{"formula": "wurtzite BP", "sg": "P63mc", "xc": "PET-MAD-S 1.6 (machine-learned potential)", "volume [A^3/atom]": 11.7, "observed": "BP (F-43m): volume = 11.68 Å³/atom (diffraction)"}
{"formula": "sulfur", "sg": "Pmma", "xc": "PET-OMAD-S (machine-learned potential)", "remark": "doubtful: it relaxed to a cell whose proportions differ from the given one's by over 8%", "volume [A^3/atom]": 19.9, "observed": "S (Fddd): volume = 26.15 Å³/atom (293 K, diffraction)"}
{"formula": "Li12Mn4SO11", "sg": "Amm2", "case": "+3% biaxial strain in the (010) plane", "xc": "PET-OMat-S (machine-learned potential)", "remark": "not the ground state", "volume [A^3/atom]": 11.7}
{"formula": "Zn5Se3Te2", "sg": "Imm2", "case": "-1% uniaxial strain along [001]", "xc": "SevenNet-0 (machine-learned potential)", "volume [A^3/atom]": 25.8}
{"formula": "TaVO5", "sg": "C2/m", "case": "+2% biaxial strain in the (001) plane", "xc": "DFT (PBE)", "volume [A^3/atom]": 16.6, "observed": "unstrained TaVO5 (Pnma): volume = 16.19 Å³/atom (diffraction)"}
{"formula": "PbGeSSe", "sg": "Pmc21", "xc": "DFT (PBEsol)", "volume [A^3/atom]": 23.5}
{"formula": "Sn2GeSe3", "sg": "P-3m1", "xc": "PET-OMAD-S (machine-learned potential)", "volume [A^3/atom]": 24.6}
{"formula": "MgIr2Sn", "sg": "Fm-3m", "xc": "SevenNet-l3i5 (machine-learned potential)", "volume [A^3/atom]": 16.1}
{"formula": "WSTe", "sg": "P-6m2", "xc": "rev-vdW-DF2", "volume [A^3/atom]": 21.9}
{"formula": "ScInBi2O6", "sg": "R3", "xc": "SevenNet-l3i5 (machine-learned potential)", "volume [A^3/atom]": 14.4}
{"formula": "WMoCo6", "sg": "P-6m2", "xc": "DFT (PBEsol)", "volume [A^3/atom]": 11.2}
{"formula": "Fe3CoPtNi", "sg": "P4mm", "xc": "DFT (PBEsol)", "volume [A^3/atom]": 11.8}